Simulation summary

DFT (PBEsol) predicts that moganite (silica) has a cell length a of 13.90 Å, a lattice constant b of 4.928 Å, a unit-cell edge length c of 8.795 Å, a mass density of 2.552 g/cc, a mean nearest-neighbour (NN) spacing of 1.620 Å and a ∠(a, c) of the conventional cell of 128.9 degrees. In experiments on SiO2 (phase not stated), the density is 2.6 g/cm³ (not fused silica).

r2SCAN meta-GGA predicts that a Hf-on-Co substitution in CoSn2 (cobalt distannide) [I4/mcm, No. 140] (sublattice concentration 1/8) has a cell length a of 6.440 Å, a unit-cell edge length c of 5.465 Å, an average distance from the dopant site to its 10 nearest neighbors of 2.859 Å and a relative change in volume per atom of 4.843 %.

DFT (PBEsol) predicts that an As-on-S substitution in ordered Mg0.5Cd0.5S0.25Te0.75 [Pm, No. 6] (sublattice concentration 1/4) has a cell length a of 7.713 Å, a lattice constant b of 4.443 Å, a unit-cell edge length c of 7.736 Å, an average distance from the dopant site to its 4 nearest neighbors of 2.596 Å and a relative change in volume per atom of 0.484 %.

r2SCAN meta-GGA predicts that Cu2AlS3 [Cc, No. 9] has a cell length a of 6.454 Å, a lattice constant b of 11.16 Å and a unit-cell edge length c of 6.403 Å.

r2SCAN meta-GGA predicts that ordered In0.25Ga0.75P0.75Sb0.25 [P3m1, No. 156] has a cell length a of 4.048 Å and a unit-cell edge length c of 13.36 Å.

r2SCAN meta-GGA gives a C-on-N substitution (site 4 of 4) in ordered In0.25Al0.75N [Pm, No. 6] (25% C doping) a cell length a of 5.351 Å, a lattice constant b of 3.128 Å, a unit-cell edge length c of 5.695 Å, an average distance from the dopant site to its 4 nearest neighbors of 2.046 Å and a relative change in volume per atom of 2.841 %.

r2SCAN meta-GGA predicts that Zr3CoSi3 [C2/m, No. 12] has a cell length a of 9.952 Å, a lattice constant b of 3.842 Å and a unit-cell edge length c of 12.82 Å.

r2SCAN meta-GGA gives BaBr2F8 [I-4] a cell length a of 9.679 Å and a unit-cell edge length c of 8.005 Å.

r2SCAN meta-GGA gives a K-on-Rb substitution in Cs2RbAlCl6 [Fm-3m, No. 225] (sublattice concentration 1/4) a cell length a of 10.80 Å, an average distance from the dopant site to its 6 nearest neighbors of 3.034 Å and a relative change in volume per atom of -1.303 %.

r2SCAN meta-GGA gives a Ga-on-Al substitution (site 2 of 2) in MgAl4O7 [C2/c, No. 15] (sublattice concentration 1/16) a cell length a of 12.34 Å, a lattice constant b of 8.659 Å, a unit-cell edge length c of 5.286 Å, an average distance from the dopant site to its 4 nearest neighbors of 1.840 Å and a relative change in volume per atom of 0.511 %.

r2SCAN meta-GGA gives BaI2 (barium iodide) [P31m, No. 157] a cell length a of 9.220 Å and a unit-cell edge length c of 5.217 Å.

r²SCAN+rVV10 gives an In-on-Ge substitution in GeSb4Se4 [P-3m1, No. 164] (sublattice concentration 1/4) a cell length a of 4.104 Å, a unit-cell edge length c of 16.73 Å, an average distance from the dopant site to its 6 nearest neighbors of 2.931 Å and a relative change in volume per atom of 0.046 %.

r2SCAN meta-GGA gives Sc4PtAu3 [Pmmm] a cell length a of 3.367 Å, a lattice constant b of 4.749 Å and a unit-cell edge length c of 9.481 Å.

r2SCAN meta-GGA gives CrV2MoO6 [R3] (remark: not the ground state; doubtful) a cell length a of 5.026 Å and a unit-cell edge length c of 14.09 Å.

r2SCAN meta-GGA predicts that a Si-on-C substitution in TiNb3CN3 [Pm-3m, No. 221] (sublattice concentration 1/4) has a cell length a of 4.449 Å, an average distance from the dopant site to its 6 nearest neighbors of 2.409 Å and a relative change in volume per atom of 3.882 %.

r2SCAN meta-GGA gives a P-on-O substitution (site 1 of 2) in Ni2FeTaO6 [R3, No. 146] (sublattice concentration 1/24) a cell length a of 5.116 Å, a unit-cell edge length c of 14.12 Å, an average distance from the dopant site to its 4 nearest neighbors of 2.235 Å and a relative change in volume per atom of 2.769 %.

HSE06 hybrid DFT gives BiInO3 (bismuth indate) [Pnma, No. 62] a cell length a of 6.036 Å, a lattice constant b of 8.105 Å and a unit-cell edge length c of 5.587 Å. Experiment gives it a = 5.955, b = 8.386, c = 5.602 Å (diffraction, on the paper's own axes).

DFT (PBEsol) gives a Sb-on-Si substitution in Fe3Si (triiron silicide) [Fm-3m, No. 225] (sublattice concentration 1/8) a cell length a of 5.576 Å, an average distance from the dopant site to its 8 nearest neighbors of 2.496 Å and a relative change in volume per atom of 2.663 %.

r2SCAN meta-GGA predicts that a Cd-on-Mn substitution in Cu3Au-type MnNi3 (sublattice concentration 1/8) has a cell length a of 3.566 Å, an average distance from the dopant site to its 12 nearest neighbors of 2.575 Å and a relative change in volume per atom of 1.527 %.

HSE06 hybrid DFT gives a vanadium-on-Hf substitution (site 1 of 2) in ordered Hf0.75Zr0.25O2 [C2/m, No. 12] (sublattice concentration 1/12) a cell length a of 9.633 Å, a lattice constant b of 6.431 Å, a unit-cell edge length c of 4.818 Å, an average distance from the dopant site to its 6 nearest neighbors of 1.966 Å and a relative change in volume per atom of -1.495 %.

r2SCAN meta-GGA predicts that a Ge-on-Si substitution in Ba3SiO5 (tribarium silicate) [I4/mcm, No. 140] (sublattice concentration 1/8) has a cell length a of 7.302 Å, a unit-cell edge length c of 11.32 Å, an average distance from the dopant site to its 4 nearest neighbors of 1.756 Å and a relative change in volume per atom of 0.490 %.

DFT (PBEsol) predicts that Mg substituting for Au (site 1 of 2) in KAuCl4 [P21/c] (1 in 4) has a cell length a of 8.551 Å, a lattice constant b of 6.290 Å, a unit-cell edge length c of 12.52 Å, an average distance from the dopant site to its 4 nearest neighbors of 2.447 Å and a relative change in volume per atom of -0.221 %.

r2SCAN meta-GGA gives an In-on-Pd substitution in MgSc4PdCu2 [R-3m, No. 166] (sublattice concentration 1/4) a cell length a of 4.737 Å, a unit-cell edge length c of 23.34 Å, an average distance from the dopant site to its 8 nearest neighbors of 2.951 Å and a relative change in volume per atom of 1.768 %.

r2SCAN meta-GGA gives a Zr-on-La substitution in MgLa2SnO6 [R-3, No. 148] (sublattice concentration 1/6) a cell length a of 5.698 Å, a unit-cell edge length c of 14.00 Å, an average distance from the dopant site to its 3 nearest neighbors of 2.009 Å and a relative change in volume per atom of 1.883 %.